First-principles data

In experiments on Y2O3 (Ia-3), the thermal conductivity is 14 W/(m K) (293 K). Within Boltzmann equation in r2SCAN, rhombohedral yttrium oxide (space group R-3c) (temperature: 300, grain: 20) is found to have an average κ_L at 300 K (BTE, r2SCAN) of 13.36 W/m·K, a lattice thermal conductivity along the least conductive direction at 300 K (BTE, r2SCAN) of 12.60 W/m·K, a max-to-min anisotropy ratio of the phonon thermal conductivity at 300 K from r²SCAN BTE calculations of 1.09, a mean fractional phonon linewidth at T = 300 K from r²SCAN Boltzmann transport calculations of 1.58 %, a relative coherence contribution to the lattice thermal conductivity at 300 K (BTE, r2SCAN) of 2.43 % and a r2SCAN orientationally averaged lattice thermal conductivity κ_lat for 20 nm grains at 300 K of 4.2 W/m·K. Within Boltzmann equation in r2SCAN+rVV10, rhombohedral Na4Sn2Sb2IBr (space group R3m) (temperature: 300) is found to have an average κ_L at 300 K (BTE, r2SCAN) of 0.98 W/m·K, a lattice thermal conductivity along the least conductive direction at 300 K (BTE, r2SCAN) of 0.58 W/m·K, a max-to-min anisotropy ratio of the phonon thermal conductivity at 300 K from r²SCAN BTE calculations of 2.04, a mean fractional phonon linewidth at T = 300 K from r²SCAN Boltzmann transport calculations of 6.06 % and a relative coherence contribution to the lattice thermal conductivity at 300 K (BTE, r2SCAN) of 13.98 %. Within Boltzmann equation in r2SCAN, trigonal MgAs2O6 (space group P-31m) (temperature: 300, grain: 20) is found to have an average κ_L at 300 K (BTE, r2SCAN) of 19.64 W/m·K, a lattice thermal conductivity along the least conductive direction at 300 K (BTE, r2SCAN) of 9.38 W/m·K, a max-to-min anisotropy ratio of the phonon thermal conductivity at 300 K from r²SCAN BTE calculations of 2.64, a mean fractional phonon linewidth at T = 300 K from r²SCAN Boltzmann transport calculations of 0.89 %, a relative coherence contribution to the lattice thermal conductivity at 300 K (BTE, r2SCAN) of 1.45 % and a r2SCAN orientationally averaged lattice thermal conductivity κ_lat for 20 nm grains at 300 K of 7 W/m·K. Experimentally, GeTe (R3m) has a thermal conductivity of 8 W/(m K) (rhombohedral, 300 K, total, p-type with high carrier concentration). rhombohedral germanium telluride (temperature: 300) was studied in Boltzmann equation in r2SCAN+rVV10, where its average κ_L at 300 K (BTE, r2SCAN) equals 3.96 W/m·K, its lattice thermal conductivity along the least conductive direction at 300 K (BTE, r2SCAN) equals 2.73 W/m·K, its max-to-min anisotropy ratio of the phonon thermal conductivity at 300 K from r²SCAN BTE calculations equals 1.68, its mean fractional phonon linewidth at T = 300 K from r²SCAN Boltzmann transport calculations equals 1.59 % and its relative coherence contribution to the lattice thermal conductivity at 300 K (BTE, r2SCAN) equals 1.70 %. monoclinic LiLa2O2(AsO4) (space group P2/c) (temperature: 300) was studied in Boltzmann equation in r2SCAN, where its average κ_L at 300 K (BTE, r2SCAN) equals 5.56 W/m·K, its lowest directional κ_L at 300 K (r2SCAN) equals 2.73 W/m·K, its maximum-to-minimum directional phonon thermal conductivity ratio at 300 K from the r²SCAN functional equals 2.6, its mean phonon Γ/ω (r2SCAN, 300 K) equals 2.1 % and its relative coherence contribution to the lattice thermal conductivity at 300 K (BTE, r2SCAN) equals 6.79 %. B1 magnesium sulfide (temperature: 300) was studied in Boltzmann equation in r2SCAN, where its average κ_L at 300 K (BTE, r2SCAN) equals 16.96 W/m·K, its lowest directional κ_L at 300 K (r2SCAN) equals 17.0 W/m·K, its max-to-min anisotropy ratio of the phonon thermal conductivity at 300 K from r²SCAN BTE calculations equals 1.00, its mean fractional phonon linewidth at T = 300 K from r²SCAN Boltzmann transport calculations equals 1.34 % and its relative coherence contribution to the lattice thermal conductivity at 300 K (BTE, r2SCAN) equals 1.20 %. When PbMoO4 (I41/a) is measured, the thermal conductivity is 1.5 W/(m K) (same along a and c). Within Boltzmann equation in r2SCAN, monoclinic lead molybdate (space group P2_1/c) (temperature: 300) is found to have an average κ_L at 300 K (BTE, r2SCAN) of 0.70 W/m·K, a lattice thermal conductivity along the least conductive direction at 300 K (BTE, r2SCAN) of 0.52 W/m·K, a max-to-min anisotropy ratio of the phonon thermal conductivity at 300 K from r²SCAN BTE calculations of 1.66, a mean phonon Γ/ω (r2SCAN, 300 K) of 6.7 % and a proportion of the phonon thermal conductivity due to interband tunnelling at 300 K in r2SCAN of 65 %. Within Boltzmann equation in r2SCAN, trigonal AgCu2Sc3Se6 (space group P31m) (temperature: 300) is found to have an average κ_L at 300 K (BTE, r2SCAN) of 0.87 W/m·K, a lattice thermal conductivity along the least conductive direction at 300 K (BTE, r2SCAN) of 0.72 W/m·K, a max-to-min anisotropy ratio of the phonon thermal conductivity at 300 K from r²SCAN BTE calculations of 1.32, a mean fractional phonon linewidth at T = 300 K from r²SCAN Boltzmann transport calculations of 7.00 % and a relative coherence contribution to the lattice thermal conductivity at 300 K (BTE, r2SCAN) of 28.00 %. ScGeSbTe4 (space group Pnma) (temperature: 300) was studied in Boltzmann equation in r2SCAN+rVV10, where its average κ_L at 300 K (BTE, r2SCAN) equals 1.19 W/m·K, its lattice thermal conductivity along the least conductive direction at 300 K (BTE, r2SCAN) equals 0.70 W/m·K, its max-to-min anisotropy ratio of the phonon thermal conductivity at 300 K from r²SCAN BTE calculations equals 2.97, its mean fractional phonon linewidth at T = 300 K from r²SCAN Boltzmann transport calculations equals 2.04 % and its relative coherence contribution to the lattice thermal conductivity at 300 K (BTE, r2SCAN) equals 11.53 %. monoclinic Cu7MgGe8O24 (space group P2/m) (temperature: 300) was studied in Boltzmann equation in r2SCAN (remark: without scattering by spins), where its average κ_L at 300 K (BTE, r2SCAN) equals 6.93 W/m·K. Within Boltzmann equation in r2SCAN+rVV10, Cs2InGaTe4 (space group C2/c) (temperature: 300) is found to have an average κ_L at 300 K (BTE, r2SCAN) of 0.27 W/m·K, a lattice thermal conductivity along the least conductive direction at 300 K (BTE, r2SCAN) of 0.19 W/m·K, a max-to-min anisotropy ratio of the phonon thermal conductivity at 300 K from r²SCAN BTE calculations of 1.67, a r2SCAN+vdW average phonon linewidth-to-frequency ratio at 300 K of 6.1 % and an off-diagonal share of the phonon thermal conductivity at 300 K (r2SCAN including dispersion interactions) of 45 %. In the lab, HfSiO4 (I41/amd) shows a thermal conductivity of 13.3 W/(m K) (polycrystal, 97.6% dense, 303 K, laser flash and hot disk). Within Boltzmann equation in r2SCAN, hafnon (hafnium silicate) (temperature: 300) is found to have an average κ_L at 300 K (BTE, r2SCAN) of 20.30 W/m·K, a lowest directional κ_L at 300 K (r2SCAN) of 19.3 W/m·K, a max-to-min anisotropy ratio of the phonon thermal conductivity at 300 K from r²SCAN BTE calculations of 1.15, a mean fractional phonon linewidth at T = 300 K from r²SCAN Boltzmann transport calculations of 1.00 % and a relative coherence contribution to the lattice thermal conductivity at 300 K (BTE, r2SCAN) of 1.60 %. Within Boltzmann equation in r2SCAN, spinel zirconium(IV) nitride (temperature: 300) is found to have an average κ_L at 300 K (BTE, r2SCAN) of 9.09 W/m·K, a lattice thermal conductivity along the least conductive direction at 300 K (BTE, r2SCAN) of 9.09 W/m·K, a max-to-min anisotropy ratio of the phonon thermal conductivity at 300 K from r²SCAN BTE calculations of 1.00, a mean phonon Γ/ω (r2SCAN, 300 K) of 3.1 % and a relative coherence contribution to the lattice thermal conductivity at 300 K (BTE, r2SCAN) of 7.47 %. Within Boltzmann equation in r2SCAN+rVV10, monoclinic CsInAs4 (space group C2) (temperature: 300) is found to have an average κ_L at 300 K (BTE, r2SCAN) of 1.36 W/m·K, a lattice thermal conductivity along the least conductive direction at 300 K (BTE, r2SCAN) of 0.56 W/m·K, a max-to-min anisotropy ratio of the phonon thermal conductivity at 300 K from r²SCAN BTE calculations of 3.71, a mean fractional phonon linewidth at T = 300 K from r²SCAN Boltzmann transport calculations of 1.70 % and a relative coherence contribution to the lattice thermal conductivity at 300 K (BTE, r2SCAN) of 3.32 %. LaMg2NbN4 (space group P3121) (temperature: 300) was studied in Boltzmann equation in r2SCAN, where its average κ_L at 300 K (BTE, r2SCAN) equals 2.61 W/m·K, its lattice thermal conductivity along the least conductive direction at 300 K (BTE, r2SCAN) equals 2.45 W/m·K, its max-to-min anisotropy ratio of the phonon thermal conductivity at 300 K from r²SCAN BTE calculations equals 1.20, its mean phonon Γ/ω (r2SCAN, 300 K) equals 2.5 % and its relative coherence contribution to the lattice thermal conductivity at 300 K (BTE, r2SCAN) equals 19.98 %. Within Boltzmann equation in r2SCAN+rVV10, rhombohedral ScSiTe3 (space group R-3) (temperature: 300) is found to have an average κ_L at 300 K (BTE, r2SCAN) of 4.88 W/m·K, a lattice thermal conductivity along the least conductive direction at 300 K (BTE, r2SCAN) of 1.18 W/m·K, a max-to-min anisotropy ratio of the phonon thermal conductivity at 300 K from r²SCAN BTE calculations of 5.71, a mean fractional phonon linewidth at T = 300 K from r²SCAN Boltzmann transport calculations of 1.05 % and a relative coherence contribution to the lattice thermal conductivity at 300 K (BTE, r2SCAN) of 1.70 %.